## cubic Mg3Cu3P4 [P-43m]
DFT-r2SCAN results
volume: 18 Å³/atom

## cubic TaIrCo4 [F-43m]
HISS results
density of states within about 0.2 eV of the Fermi level: 0.514 states/eV per atom
spin polarisation near the Fermi level: -29.24 %
largest spin moment on one atom: 2.009 μB

## monoclinic cesium uranyl chloride [C2/m]
DFT-r2SCAN results
volume: 30 Å³/atom
measured: volume 28.58 Å³/atom (100 K, diffraction)

## Ruddlesden–Popper bilayer strontium ruthenate [I4/mmm], (110) biaxial strain, ε∥ = +2%, ε⊥ = 0
PBEsol+DMFT results
largest lasting moment of a d shell in the paramagnet: 1.264 μB
largest instantaneous moment of a d shell: 1.868 μB
mass enhancement of the quasiparticles: 2.739

## TiCo2Si6 [P-3m1], -1% biaxial strain in the (11-20) plane
TM results
density of states within about 0.2 eV of the Fermi level: 0.355 states/eV per atom

## tetragonal SrNi2Ge2 [I4/mmm]
PBEsol+DMFT results
largest lasting moment of a d shell in the paramagnet: 0.072 μB
largest instantaneous moment of a d shell: 0.980 μB
mass enhancement of the quasiparticles: 1.216

## orthorhombic FeCo3 [Pmmn]
DFT-PBEsol results
volume: 10 Å³/atom

## trigonal Zr6O2N [P-31m], in the Zr6C2N lattice
SevenNet-0 (machine-learned potential) results
elastic constant C44: 46.18 GPa
Poisson's ratio (Hill average): 0.332
longitudinal speed of sound in a polycrystal: 5.708 km/s
transverse speed of sound in a polycrystal: 2.862 km/s
elastic Debye temperature: 370.5 K

## Rh3Ni3Ag2Al8 [P4/mmm]
SCAN results
calculated band gap: 0.0 eV

## monoclinic KZn2I5 [C2]
DFT-HSE06 results
density: 3.826 g/cm³
mean distance to the nearest neighbour: 2.730 Å
lattice constant a: 13.45 Å
lattice constant b: 6.032 Å
lattice constant c: 8.620 Å
β of the conventional cell: 93.45 °

## tetragonal Pb4SnS3Se2 [I4/mmm], +1% [110] uniaxial strain
DFT-HSE06 results
mean transverse strain: -0.092 %

## Cu2HfSe3 [C2/m]
PET-OMat-S (machine-learned potential) results
remark: without LO-TO splitting
highest zone-center phonon frequency: 240 cm-1

## tetragonal Nb4CrFe3 [P4/mmm]
DFT-r2SCAN results
remark: doubtful
volume: 15 Å³/atom

## tetragonal Mn2GeSe4 [I-42m]
DFT-HSE06 results
calculated band gap: 2.0 eV

## orthorhombic BaSrAl4Ge4 [Cmmm], [100], [001] shear strain component = +3%
DFT-PBEsol results
remark: doubtful
energy relative to the unstrained cell: 1.087 meV/atom

## rhombohedral ordered Cd0.75Mg0.25Se [R3m]
DFT-HSE06 results
density: 4.963 g/cm³
mean distance to the nearest neighbour: 2.628 Å
lattice constant a: 4.313 Å
lattice constant c: 42.20 Å
mean distance from the Mg site to its 4 nearest neighbours: 2.600 Å

## 2H-TaS2 [P63/mmc]
r2SCAN+D3(BJ) results
density of states within about 0.2 eV of the Fermi level: 0.760 states/eV per atom

## C6H4N2O4 [P21/c]
HSE06+D3 results
calculated smallest direct gap: 3.615 eV

## hexagonal iron carbodiimide [P6_3/mmc]
DFT-r2SCAN results
remark: not the ground state
density: 3.855 g/cm³
mean distance to the nearest neighbour: 1.463 Å
lattice constant a: 3.148 Å
lattice constant c: 9.622 Å
mean distance from the Fe site to its 6 nearest neighbours: 2.165 Å
measured: a = 3.269, c = 9.401 Å (293 K, diffraction)

## tetragonal Cr4Sn [I4/m]
PET-OMat-S (machine-learned potential) results
shear modulus (Hill average): 73.53 GPa
Young's modulus (Hill average): 196.7 GPa
elastic constant C11: 289.0 GPa
elastic constant C12: 157.5 GPa
elastic constant C13: 150.2 GPa
elastic constant C33: 318.6 GPa

## tetragonal MnFe2PdPt2 [P4mm], in the MnFe2PdNi2 lattice
MACE-MPA-0 (machine-learned potential) results
elastic constant C44: 180.4 GPa
Poisson's ratio (Hill average): 0.316
longitudinal speed of sound in a polycrystal: 5.818 km/s
transverse speed of sound in a polycrystal: 3.018 km/s
elastic Debye temperature: 431.1 K

## Eu2H3Cl [P-3m1], +0.8% biaxial strain in the (0001) plane
DFT-HSE06 results
calculated band gap: 1.3 eV

## orthorhombic Pt6FeCo5 [Immm]
DFT-PBEsol results
net magnetic moment: 1.2 μB/atom

## tetragonal beryllium oxide [P4_2/mnm], (100) biaxial strain, ε∥ = +3%, ε⊥ = 0
DD-RSH-CAM results
calculated smallest direct gap: 10.78 eV
median energy of the optical transitions: 18.09 eV
measured: unstrained BeO (P63mc): band gap 10.6 eV

## orthorhombic TlSr2BiO5 [Immm]
SevenNet-l3i5 (machine-learned potential) results
remark: without LO-TO splitting
highest zone-center phonon frequency: 570 cm-1

## monoclinic TiNb2NiSi4 [Pm]
DFT-HSE06 results
density of states within about 0.2 eV of the Fermi level: 0.245 states/eV per atom

## monoclinic Pd8Sn3 [C2/m]
DFT-r2SCAN results
formation energy: -0.5 eV/atom

## orthorhombic Mn3Zn11 [Immm], -3% biaxial strain parallel to (001)
DFT-r2SCAN results
remark: doubtful
volume: 14 Å³/atom

## HfZrTi2C2N2 [C2/m]
DFT (LDA) results
density of states within about 0.4 eV of the Fermi level: 0.334 states/eV per atom

## monoclinic PbHfSiO5 [C2/c]
SCAN0 results
calculated smallest direct gap: 5.790 eV

## trigonal Cd3Zn5S6Se2 [P3m1]
DFT-PBEsol results
hole mass (harmonic mean over directions): 0.382 m_e

## Cu2Cr3SbSe8 [R-3m], spins up-up-down
HSE12s results
largest spin moment on one atom: 3.108 μB